Compound; Space group; Theory; Result; measured
PdSe₂; #15; Boltzmann equation in r2SCAN; "relative coherence contribution to the lattice thermal conductivity at 300 K (BTE, r2SCAN) 0.73 %; κph anisotropy (most conductive over least conductive direction) at T = 300 K in r2SCAN 2.33; r2SCAN phonon thermal conductivity κph in the direction of poorest heat conduction at 300 K 4.92 W/m-K; r2SCAN average phonon linewidth-to-frequency ratio at 300 K 0.6 %; BTE-calculated mean phonon thermal conductivity κph at 300 K using the r²SCAN functional 8.26 W/m-K"; PdSe2 (Pbca): thermal conductivity = 9.4 W/(m K) (nanostructure, 9.6 nm, in the basal plane, 295 K, suspended thermal bridge)
MgCdSe₂; #115; Boltzmann equation in r2SCAN+rVV10; "relative coherence contribution to the lattice thermal conductivity at 300 K (BTE, r2SCAN) 0.95 %; κL anisotropy (max/min) at 300 K from the r²SCAN phonon BTE 1.20; lattice contribution to the thermal conductivity along the least conducting axis at 300 K, calculated by solving the BTE with the r²SCAN functional 6.00 W/m-K; r2SCAN Boltzmann-equation mean phonon linewidth relative to frequency at 300 K 1.24 %; average lattice thermal conductivity at 300 K (r2SCAN+rVV10) 6.81 W/m-K"; -
SrZnOTe; #186; Boltzmann equation in r2SCAN; "relative coherence contribution to the lattice thermal conductivity at 300 K (BTE, r2SCAN) 1.25 %; κL anisotropy (max/min) at 300 K from the r²SCAN phonon BTE 2.55; lattice contribution to the thermal conductivity along the least conducting axis at 300 K, calculated by solving the BTE with the r²SCAN functional 2.31 W/m-K; r2SCAN average phonon linewidth-to-frequency ratio at 300 K 1.5 %; BTE-calculated mean phonon thermal conductivity κph at 300 K using the r²SCAN functional 4.69 W/m-K"; -
SiSeS; P21/c; Boltzmann equation in r2SCAN+rVV10; "relative coherence contribution to the lattice thermal conductivity at 300 K (BTE, r2SCAN) 2.19 %; κL anisotropy (max/min) at 300 K from the r²SCAN phonon BTE 6.95; lattice contribution to the thermal conductivity along the least conducting axis at 300 K, calculated by solving the BTE with the r²SCAN functional 0.87 W/m-K; r2SCAN Boltzmann-equation mean phonon linewidth relative to frequency at 300 K 0.95 %; average lattice thermal conductivity at 300 K (r2SCAN+rVV10) 3.29 W/m-K"; -